{"formula": "BiSbSe2Te", "sg": "R3m", "case": "sheet, 2 layers", "xc": "SCAN", "VBM depth below vacuum [eV]": 5.47}
{"formula": "orthorhombic GeSiO4(0 1 0)", "sg": "Cmmm", "case": "9.2 Å film", "xc": "PBE", "VBM depth below vacuum [eV]": 7.68}
{"formula": "rhombohedral NiClI", "sg": "R3m", "case": "ultrathin sheet, 1 layer", "xc": "optB88-vdW", "remark": "doubtful", "VBM depth below vacuum [eV]": 4.96}
{"formula": "trigonal Ga2PSb(11-20)", "sg": "P3m1", "case": "4.1 Å film", "xc": "PBEsol", "VBM depth below vacuum [eV]": 5.39}
{"formula": "Zn2SSe", "sg": "R3m", "case": "(11-20) surface, 7.8 Å film", "xc": "PBEsol", "VBM depth below vacuum [eV]": 5.87}
{"formula": "TlInS2-III(11-20)", "case": "9.6 Å film", "xc": "LDA", "VBM depth below vacuum [eV]": 4.79}
{"formula": "MnBi2Te4", "case": "manganese-site germanium (Ge_{Mn}) in a sheet, 1 in 4", "xc": "LDA", "VBM depth below vacuum [eV]": 5.05}
{"formula": "rhombohedral BiSbS3", "sg": "R3m", "case": "ultrathin sheet, 1 layer", "xc": "r²SCAN+rVV10", "remark": "doubtful", "VBM depth below vacuum [eV]": 6.23}
{"formula": "2H-CdI2", "case": "ultrathin sheet, 2 layers", "xc": "PBE+D3(BJ)", "VBM depth below vacuum [eV]": 6.25}
{"formula": "rock-salt AlN(0 0 1)", "case": "14.2 Å film", "measured": "AlN (P63mc): ionisation energy 9.5 eV (air-exposed epitaxial film, unchanged after sputter and anneal, synchrotron ARUPS)", "xc": "r²SCAN+rVV10", "VBM depth below vacuum [eV]": 4.93}
{"formula": "monoclinic Sc5InN6(1 0 0)", "sg": "C2/m", "case": "14.3 Å film", "xc": "PBEsol", "VBM depth below vacuum [eV]": 3.48}
{"formula": "InGaS2", "sg": "P-3m1", "case": "sheet, 1 layer", "xc": "PBE+D3", "remark": "doubtful", "VBM depth below vacuum [eV]": 6.56}
{"formula": "GaSe", "sg": "P-6m2", "case": "sheet, 1 layer", "measured": "GaSe (P-6m2): ionisation energy 5.4 eV (ultraviolet photoemission in ultrahigh vacuum)", "xc": "revPBE+D3(BJ)", "VBM depth below vacuum [eV]": 5.76}
{"formula": "monoclinic MgPb4SnS6(1 1 0)", "sg": "P2/m", "case": "3.6 Å film", "xc": "PBEsol", "VBM depth below vacuum [eV]": 3.88}
{"formula": "NaBiS2", "sg": "R-3m", "case": "(11-20) surface, 12.0 Å film", "xc": "HSE06", "VBM depth below vacuum [eV]": 5.27}
{"formula": "monoclinic Ga4PAsSb2(0 1 0)", "sg": "Cm", "case": "8.3 Å film", "xc": "RPBE", "VBM depth below vacuum [eV]": 4.61}